Simulation summary

* CaPdAgSn2 [I-4m2]: rMS-RPBEl energy of formation -0.5 eV/atom
* BaSr3O8 [Pmm2], +3.38% shear strain between [001] and [100]: GW (G₀W₀@PBEsol) calculated band gap 4.8 eV
* Mg3Ag4Al [I4/mmm, #139]: HSE06 volume 18 Å³/atom
* In3Al3P4As2 [P3m1, #156], +3% biaxial strain parallel to (0001), zero out-of-plane strain: GFN1-xTB (tight binding) energy relative to the unstrained cell 18.50 meV/atom, mean in-plane stress, positive in tension 3.925 GPa
* C14H16N2O6 [P-1, #2], at 8 GPa: rVV10 (remark: doubtful: the cell isn't fully relaxed) volume 7 Å³/atom; vs observed: C14H16N2O6 (P-1) at ambient pressure: volume 9.51 Å³/atom (298 K, diffraction)
* Ag2Cr3TaS8 [R-3m, #166], 120° magnetically ordered state: HSE06 largest spin moment on one atom 2.955 μB
* BaLuP2O8 [P-3m1]: r2SCAN volume 16 Å³/atom
* Eu2In6Cd [P-3m1]: WC net moment 1.6 μB/atom
* RhPt2Cu4Ni [I4/mmm, #139], under biaxial strain of -1% in the (001) plane: r2SCAN+SOC volume 13 Å³/atom
* C4H5F3O3 [P-1], at 4.5 GPa: HSE06+D3 longest distance from C to its first shell of neighbours 1.527 Å, change in volume -16.36 %
* Ti4RuAu [P4/mmm], +1.2% uniaxial strain along [001]: r2SCAN density of states within about 0.2 eV of the Fermi level 0.535 states/eV per atom, uniaxial stress, positive in tension 1.500 GPa
* In4AlN3As2 [Cm, #8], ε_[010] = +1%, uniaxial: r2SCAN lattice constant a 12.40 Å, lattice constant b 3.754 Å, lattice constant c 9.360 Å, density 6.070 g/cm³, mean distance to the nearest neighbour 2.175 Å, shortest distance from Al to its first shell of neighbours 1.873 Å
* Li3NbSeTe3 [R3m, #160]: MACE-MPA-0+D3(BJ) (machine-learned potential) (remark: without LO-TO splitting) top optical phonon 417 cm-1
* Ba3SnS4 [P4/mmm, #123]: PET-OMat-S (machine-learned potential) energy of formation -1.6 eV/atom
* Sc4AgMg2In [R-3m]: PET-OMat-S (machine-learned potential) volume 22 Å³/atom
* HfPdSi [Pnma, #62], +3% biaxial strain parallel to (001), zero out-of-plane strain: r2SCAN mean distance to the nearest neighbour 2.604 Å, shortest distance from Pd to its first shell of neighbours 2.513 Å, longest distance from Pd to its first shell of neighbours 3.169 Å
* Mn2Li5Ga [Pbam, #55]: PBEsol density 2.906 g/cm³, mean distance to the nearest neighbour 2.620 Å, lattice constant a 5.468 Å, lattice constant b 10.45 Å, lattice constant c 4.287 Å, mean distance from the Li site to its 12 nearest neighbours 2.837 Å
* In7GaP5Sb3 [R3m, #160], under biaxial strain of +0.75% in the (0001) plane: r2SCAN strain normal to the (0001) plane -0.415 %
* Al4NAs3 [Amm2], at 8 GPa: r2SCAN density of states within about 0.2 eV of the Fermi level 0.081 states/eV per atom
* Zn2SnSiAs4 [Ama2, #40]: HSE06 (remark: doubtful: it includes the strain energy of another functional's geometry) energy of formation -0.2 eV/atom
* LaYIr2Zn [Pmmn, #59]: PBEsol density of states within about 0.4 eV of the Fermi level 0.582 states/eV per atom
* Fe4Sb5O13 [P-1, #2], same cell size and shape as Fe4As5O13: r2SCAN density of states within about 0.4 eV of the Fermi level 0.180 states/eV per atom, spin polarisation near the Fermi level -99.90 %, largest spin moment on one atom 3.990 μB
* Cs2MoF5 [P4/mmm, #123]: HSE06 calculated band gap 4.0 eV
* MgCuSTe [P4/mmm, #123], at 4.5 GPa: r2SCAN change in volume -5.558 %